In the lab, Pt (Fm-3m) shows a C44 of 76.5 GPa (single crystal, 300 K), a Poisson's ratio of 0.38 (polycrystal, 295 K), a longitudinal speed of sound of 3.988 km/s (polycrystal, 293 K), a transverse speed of sound of 1730 m/s (293 K) and a Debye temperature of 240 K (calorimetric, low-temperature limit). GGA-PBE gives fcc Pt a C44 of 62.29 GPa, a Poisson's ratio (Hill) of 0.400, a polycrystalline longitudinal sound velocity of 3.958 km s⁻¹, a transverse sound velocity vt of the polycrystalline aggregate of 1.617 km s⁻¹ and a Debye characteristic temperature from elastic data of 218.2 K.
PBE+D3 gives AuTe₂I (space group Pmma) (remark: doubtful) a DOS within ~0.2 eV of EF of 0.169 states/eV per atom.
GGA-PBE gives Lu2TaNbO8 (space group P2) (+2.4% biaxial strain in the (010) plane) a mean biaxial stress (tension positive) of 6.368 GPa.
LAK predicts that Fe3PtPd2 (space group P4/mmm) has a net magnetization of 1.78 μB/atom.
r²SCAN gives Ti5RhAl10 (space group P4mm) a ΔEf of -0.53 eV atom⁻¹.
rev-vdW-DF2 predicts that YSc₂B₂N₅ (space group Immm) (remark: doubtful: it includes the strain energy of another functional's geometry) has a ΔEf of -0.58 eV atom⁻¹.
HSE06@PBE predicts that SnCO₄ (space group Cc) has a calculated bandgap energy of 3.35 eV.
MACE-MPA-0 (machine-learned potential) predicts that In5N2P3 (space group Imm2) (-1.5% uniaxial strain along [100]) has an average volume per atom of 21.6 Å³/atom.
GGA-PBE predicts that Cd₆Hg₂MgZnTe₁₀ (space group Pm) (ε_biax = +2% in the (001) plane) has an average volume per atom of 36.4 Å³/atom.
As measured, BaSe (Fm-3m) has a density of 5.02 g/cm³ (B1) and a = 6.6 Å. LDA gives rock-salt BaSe a calculated density of 5.192 g/cm³, a ⟨dNN⟩ of 3.258 Å, a cell length a of 6.517 Å and a mean bond length between the Se site and its 6 nearest neighbours of 3.258 Å.
LDA predicts that SiC₇ (space group P4̄3m) has an average volume per atom of 6.7 Å³/atom.
As measured, unstrained SiC (3-layer polytype, F-43m) has a highest zone-centre phonon of 795 cm⁻¹ (Raman). GGA-PBE predicts that 4H-SiC (ε_biax = -1.5% in the (0001) plane) (remark: without LO-TO splitting) has a top zone-centre optical mode of 910 cm-1.
RPBE predicts that CsRbBr2 (space group R-3m) has an average volume per atom of 51.7 Å³/atom.
LDA predicts that Sn₂Pb₂Se₃Te (space group Pmmm) (remark: doubtful: it includes the strain energy of another functional's geometry) has a ΔEf of -0.36 eV atom⁻¹.
rVV10 gives AuH₄CoO₄ (space group P1̄) a largest local magnetic moment (spin contribution) of 1.386 μ_B.
r²SCAN predicts that ordered Na₀.₄Li₀.₆F (space group I4/mmm) (ε_biax = -1.5% in the (001) plane) has a calculated smallest valence-to-conduction band gap at the same k-point of 8.100 eV.